Simulation summary

MgRb$_2$GeTe$_4$ (No. 121), -1.6% biaxial strain in the (100) plane by DFT (PBEsol) (remark: doubtful) => ε$_∞$ (isotropic average) 7.268, zero-frequency electronic refractive index (directional average) 2.696
AuAg2Zn (P4/mmm) by PET-OMAD-S (machine-learned potential) (remark: without LO-TO splitting) => highest optical phonon frequency at Γ 177 cm-1
Hg$_2$MgCl$_6$ (No. 12) by HSE06+D3(BJ) => electron band mass 0.42 mₑ
AgSbSe2S (Cmc21) by DFT (r2SCAN) => atomic volume 24.4 Å³/atom
Cd$_5$SSe$_3$Te (No. 160), +2.4% uniaxial strain along [11-20] by PBE0+SOC => computed band gap E$_g$ 1.13 eV
CoFeMn$_2$ (No. 25), at 4 GPa by PET-OMat-S (machine-learned potential) => min. optical phonon freq. at Γ (imag. as negative) 162.7 cm-1
zinc-blende CdS (No. 216) by PET-OMat-S (machine-learned potential) => directionally averaged lattice thermal conductivity κ$_L$ at room temperature 17.52 W/(m K), orientation-averaged phonon thermal conductivity at room temperature for isotopically pure material 18.42 W/(m K); vs lab value: CdS (P63mc): thermal conductivity 0.2 W/(cm K) (300 K)
ZnBeTe$_2$ (No. 115), -0.75% uniaxial strain along [001] by hybrid DFT (HSE06) => computed lowest direct band-gap energy E$_{dir}$ 2.814 eV
GaAs (P42/mnm), +1.2% biaxial strain in the (001) plane by DFT (PBEsol) => atomic volume 24.7 Å³/atom; vs lab value: unstrained GaAs (F-43m): volume 22.59 Å³/atom (diffraction)
Ga3AlAs3N (R3m) by DFT (r2SCAN) => average DOS within approximately ±0.2 eV of the Fermi level 0.060 states/eV per atom
Li2SnO3 (Cmmm) by hybrid DFT (HSE06) => D$_{calc}$ 4.854 g/cm^3, mean nearest-neighbor separation 1.980 angstrom, lattice parameter along the a axis 4.147 angstrom, b 9.514 angstrom, lattice parameter c 3.132 angstrom, Sn-site bond length averaged over the 6 nearest neighbours 2.067 angstrom; vs lab value: Li2SnO3 (β, C2/c): density 4.98 g/cm³ (single crystal, X-ray density, X-ray diffraction)
CsCl-type RhIn (Pm-3m) by optB88-vdW => average DOS within approximately ±0.2 eV of the Fermi level 0.665 states/eV per atom, mean Fermi velocity ⟨v$_F$⟩ 3.868 10⁵ m/s
NiRhV$_6$ (No. 200) by hybrid DFT (HSE06) => min. optical phonon freq. at Γ (imag. as negative) 151.5 cm-1
Cd$_3$MgSeTe$_3$ (No. 6) by DFT (r2SCAN) => D$_{calc}$ 5.159 g/cm^3, mean nearest-neighbor separation 2.730 angstrom, lattice parameter along the a axis 7.853 angstrom, b 4.550 angstrom, lattice parameter c 7.856 angstrom, conventional unit cell angle β 109.3 °
MgTiCuZn (F-43m), at 15 GPa by DFT (PBEsol) => min. optical phonon freq. at Γ (imag. as negative) 161.6 cm-1
PbSnTe2 (R3m), +2.4% uniaxial strain along [1-100], other dimensions held by DFT (r2SCAN) => min. optical phonon freq. at Γ (imag. as negative) 35.30 cm-1
Pt$_3$MgS$_8$ (No. 166) by r²SCAN+D3(BJ) => average DOS within approximately ±0.4 eV of the Fermi level 0.400 states/eV per atom
Zn4SSe3 (I-42m), +2% uniaxial strain along [001] by PET-MAD-S 1.6+D3(BJ) (machine-learned potential) => ΔE vs. the undeformed cell 1.466 meV per atom, tension-positive uniaxial stress 1.116 GPa
Cd$_3$S$_2$Se (No. 71) by hybrid DFT (HSE06) => computed band gap E$_g$ 0.71 eV
AlGa$_3$P$_2$Sb$_2$ (No. 35), +4.5% uniaxial strain along [001], other dimensions held by DFT (PBEsol) => min. optical phonon freq. at Γ (imag. as negative) 64.45 cm-1
ScBaGeF (No. 129), -1% biaxial strain in the (110) plane by DFT (r2SCAN) => atomic volume 25.0 Å³/atom
LiSbS$_2$ (No. 62) by HSE06+D3(BJ) => computed band gap E$_g$ 2.44 eV
GaZn$_3$Ba (No. 107) by PET-OMat-S (machine-learned potential) => heat of formation -0.26 eV per atom
B19 PdTi, +2.4% biaxial strain in the (100) plane, other dimensions held by hybrid DFT (HSE06) (remark: without LO-TO splitting) => highest optical phonon frequency at Γ 213 cm-1